Calculated properties

Sr3Y2Ge3O12 garnet / r2SCAN meta-GGA / enthalpy of formation: -2.90 eV per atom
CrB-type HfAl [Cmcm] / r²SCAN+rVV10 / enthalpy of formation: -0.45 eV per atom [experiment: formation enthalpy -79.79 kJ/mol (direct synthesis calorimetry)]
hexagonal Sc3Ni2In4H [P-6] / r2SCAN meta-GGA / enthalpy of formation: -0.55 eV per atom
BaPbO2 [C2/c] / vdW-DF-cx / enthalpy of formation: -1.97 eV per atom
tetragonal Sc4S5 [I4/m] / r2SCAN meta-GGA / enthalpy of formation: -2.20 eV per atom
monoclinic YZn16Hf7O32 [C2/m] / r²SCANh / enthalpy of formation: -2.47 eV per atom
orthorhombic Hf3NiC [Cmcm] / r2SCAN meta-GGA / enthalpy of formation: -0.66 eV per atom
monoclinic AgNb2Te4 [C2/m] / DFT (PBEsol) / enthalpy of formation: -0.37 eV per atom
Pr2NiGe3 [P6/mmm] / r2SCAN meta-GGA / enthalpy of formation: -0.85 eV per atom
Ba4Bi2O [I4/mmm] / r²SCAN+rVV10 / enthalpy of formation: -1.73 eV per atom
monoclinic K2PbIn2O6 [C2/m] / r2SCAN meta-GGA / enthalpy of formation: -1.62 eV per atom
orthorhombic Y5Si6 [Cmmm] / r2SCAN meta-GGA / enthalpy of formation: -0.83 eV per atom
ZnSnSbP [I212121] / r2SCAN meta-GGA / enthalpy of formation: -0.14 eV per atom
orthorhombic YCd3 [Cmcm] / r²SCAN+rVV10 / enthalpy of formation: -0.34 eV per atom
wurtzite-derived Zn2PN3 / r²SCAN+rVV10 / enthalpy of formation: -0.60 eV per atom
CoZr15O32 [P1] / r2SCAN meta-GGA / enthalpy of formation: -3.52 eV per atom
monoclinic Sc6Se5S [C2/m] / r2SCAN meta-GGA / enthalpy of formation: -1.88 eV per atom
monoclinic YSc2N3 [C2/m] / r2SCAN meta-GGA / enthalpy of formation: -2.05 eV per atom
Sc4N [Pm-3m], no spin / r2SCAN meta-GGA / enthalpy of formation: -0.66 eV per atom
rhombohedral AgGeAsS [R3m] / r2SCAN meta-GGA / enthalpy of formation: -0.15 eV per atom
monoclinic CuIn15Sb8P8 [C2] / r²SCAN+rVV10 / enthalpy of formation: -0.20 eV per atom
triclinic Li16Tl15Zn16MnS32 [P1] / r²SCANh / enthalpy of formation: -0.95 eV per atom
orthorhombic Sc6MgRu5 [Immm] / r2SCAN meta-GGA / enthalpy of formation: -0.52 eV per atom
NP-LaPtSn / DFT (PBEsol) / enthalpy of formation: -1.06 eV per atom